First-principles data

Ga$_{4}$TeS$_{3}$H$_{4}$ (P1) / HSE06+D3(BJ) / E$_{form}$: -0.44 eV per atom
ordered Mg$_{0.2}$Cd$_{0.8}$S$_{0.6}$Te$_{0.4}$ (I$\bar{4}$m2) / DFT-HSE06 / calculated bandgap: 1.79 eV
ZnHfO$_{3}$ (R3c) / MACE-MPA-0+D3(BJ) (machine-learned potential) (remark: without LO-TO splitting) / highest phonon wavenumber at q = 0 (without LO–TO splitting): 747 cm^-1
MgZr$_{3}$N (Pmmm), -3.6% uniaxial strain along [100], other dimensions held / DFT-r2SCAN / DOS within ~0.2 eV of E$_{F}$: 0.587 states/eV per atom / elastic strain energy: 17.51 meV per atom / σ$_{uniaxial}$ (tensile > 0): -7.948 GPa
monoclinic lithium manganese(III) oxide / DFT-PBEsol (remark: not the ground state) / mean atomic volume: 9.2 Å3/atom; vs measured: LiMnO2 (Pmmn): volume = 9.17 Å³/atom (diffraction)
YSc$_{2}$InN$_{4}$ (Pmmm) / DFT-HSE06 / calculated lowest direct band-gap energy E$_{dir}$: 1.795 eV
MoCu$_{3}$ (P6$_{3}$/mmc), on the lattice of MoIr3 / BEEF-vdW / calculated bandgap: 0.00 eV
Tl$_{2}$SeBr$_{6}$ (I4/m) / TASK / calculated bandgap: 2.66 eV
AgAu$_{5}$In$_{2}$ (I4/mmm) / DFT-r2SCAN / DOS within ~0.4 eV of E$_{F}$: 0.290 states/eV per atom / highest Γ-point phonon frequency of the simulation cell: 145.1 cm^-1
GaBP2 (P-4m2), +0.5% uniaxial strain along [001] / optPBE-vdW / elastic strain energy: 0.220 meV per atom / σ$_{uniaxial}$ (tensile > 0): 0.909 GPa
Ga$_{6}$Se$_{5}$S (P3m1) / HSE06+D3(BJ) / CBM effective mass: 0.42 m_e
Mo2Sn3Sb (Fmm2) / DFT-r2SCAN (remark: without LO-TO splitting) / highest phonon wavenumber at q = 0 (without LO–TO splitting): 223 cm^-1
Ag$_{3}$ScCl$_{6}$ (R$\bar{3}$) / DFT-PBEsol (remark: doubtful) / CBM effective mass: 1.78 m_e
Ba$_{2}$SrCu$_{3}$O$_{6}$ (C2/m) / DFT-HSE06 / DOS within ~0.4 eV of E$_{F}$: 0.149 states/eV per atom
VAu$_{2}$ (Cmcm) / DFT-PBEsol / DOS within ~0.4 eV of E$_{F}$: 0.945 states/eV per atom / largest local magnetic moment (spin contribution): 1.876 Bohr magnetons
BaZrCo2 (P4/mmm) / DFT-HSE06 / magnetic moment per atom: 0.53 μB/atom
V$_{2}$BC (Amm2), on the lattice of Ti2BC / DFT-r2SCAN / average nearest-neighbor distance: 2.014 Å / mean V-site bond distance (CN = 7): 2.332 Å
ZnInGaZrN$_{4}$ (Pm) / PET-OMAD-S (machine-learned potential) / bulk modulus: 143 GPa
MoC (molybdenum monocarbide) (Cmcm), on the lattice of MoB / HISS / DOS within ~0.2 eV of E$_{F}$: 0.306 states/eV per atom / Fermi velocity averaged over the Fermi surface: 7.604 10⁵ m/s
B2 VRu (Pm$\bar{3}$m) / DFT-HSE06 / mean atomic volume: 13.1 Å3/atom; vs measured: volume = 13.37 Å³/atom (diffraction)
Cu$_{2}$RhAl$_{3}$ (Cmmm) / HISS+SOC / DOS within ~0.2 eV of E$_{F}$: 0.152 states/eV per atom
CsNaMoCl6 (P312), -2.4% biaxial strain in the (0001) plane / DFT-PBEsol (remark: without LO-TO splitting) / highest phonon wavenumber at q = 0 (without LO–TO splitting): 328 cm^-1
Sc$_{4}$NiCu$_{3}$ (P4/mmm) / r2SCAN+rVV10 / mean atomic volume: 16.4 Å3/atom
MoPt2-type VPt$_{2}$ / PET-OMat-S (machine-learned potential) / mean atomic volume: 14.7 Å3/atom; vs measured: volume = 14.39 Å³/atom (diffraction)